Simulation summary

We ran DFT-PBE on Nb2CSi in R-3m (at 5 GPa) and found that its change in volume is -2.505 %.

When a sheet of BiGaS3 is calculated with PBE+D3(BJ) (remark: doubtful: it includes the strain energy of another functional's geometry), the formation energy is -0.4 eV/atom.

When In2ZnSe4 in No. 39 (-2.4% isotropic strain within the (001) plane) is calculated with DFT-PBEsol, the longest distance from Se to its first shell of neighbours is 2.647 Å and the strain normal to the (001) plane is 2.445 %.

We ran DFT (LDA) on AlCuO2 in No. 12 (with the lattice vectors of CuCrO2) and found that its calculated band gap is 1.5 eV.

When CdI2-type TiTe2 (+2% isotropic strain within the (0001) plane) is calculated with DFT (LDA) (remark: without LO-TO splitting), the highest zone-center phonon frequency is 271 cm-1.

We ran PET-MAD-S 1.6 (machine-learned potential) on Ge3N4 in I-43d and found that its volume is 11 Å³/atom.

When ZrGe2O6 in No. 21 is calculated with DFT-PBEsol (remark: doubtful), the hole mass (harmonic mean over directions) is 2.857 m_e.

When unstrained LaGaO3 (Pnma) is measured, the volume is 11.74 Å³/atom (diffraction). We ran DFT-PBEsol on LaGaO3 in Imma (+0.75% biaxial strain in the (010) plane) and found that its volume is 12 Å³/atom.